Crystal	Symmetry	System	experiment	Functional	Remark	Result
nitronium nitrate (N$_2$O$_5$)	-	-	-	evGW@r2SCAN	-	computed minimum vertical band gap 7.428 eV
InGa3SbAs3	P1	-	-	r2SCAN+SOC	doubtful: the gap is so narrow that the bands may be crossed or inverted	computed minimum vertical band gap 0.136 eV
montroydite (HgO)	Pnma	-	-	LDA	-	computed minimum vertical band gap 1.380 eV
Rb$_2$AsSnH	P2$_1$/m	-	-	evGW0@PBEsol	-	computed minimum vertical band gap 1.361 eV
PbZrO3	P4mm	-	-	HSE06@PBE	-	computed minimum vertical band gap 3.703 eV
KCsO$_2$	C2/c	-	-	evGW0@r2SCAN	-	computed minimum vertical band gap 4.294 eV
Zr$_2$N$_2$Te	Immm	ε$_{biax}$ = +3% in the (001) plane, all other strains zero	-	mBJ	-	computed minimum vertical band gap 0.725 eV
r-BN	R3m	-	BN (hexagonal layered, P63/mmc): smallest direct gap = 6.36 eV (film, 300 K, photocurrent excitation spectroscopy)	B3LYP	-	computed minimum vertical band gap 6.468 eV
Sn$_3$Si$_5$	Pmm2	-	-	HSE	-	computed minimum vertical band gap 0.428 eV
GeSc4Se7	P-3m1	+2.25% uniaxial strain along [11-20], other dimensions held	-	HSE	-	computed minimum vertical band gap 1.868 eV
CuAgSr$_2$S$_2$F$_2$	P-4m2	-	-	B1WC	-	computed minimum vertical band gap 2.379 eV; median optical transition energy E$_{med}$ 7.371 eV
RbPbRhF6	F-43m	at 2 GPa	-	HSEsol	-	computed minimum vertical band gap 4.032 eV
ZnPb$_3$SSe$_3$	Cm	-	-	SG4	-	computed minimum vertical band gap 0.672 eV
MgGaScO$_4$	R3m	-	-	r²SCAN	-	computed minimum vertical band gap 3.920 eV
AgKC$_2$N$_2$	R-3m	-	-	RS-DDH	-	computed minimum vertical band gap 6.609 eV; median optical transition energy E$_{med}$ 12.14 eV
C$_{14}$H$_8$Se$_2$	P2$_1$/c	(100) in-plane biaxial strain of -1%	-	r2SCAN+D3(BJ)	-	computed minimum vertical band gap 2.521 eV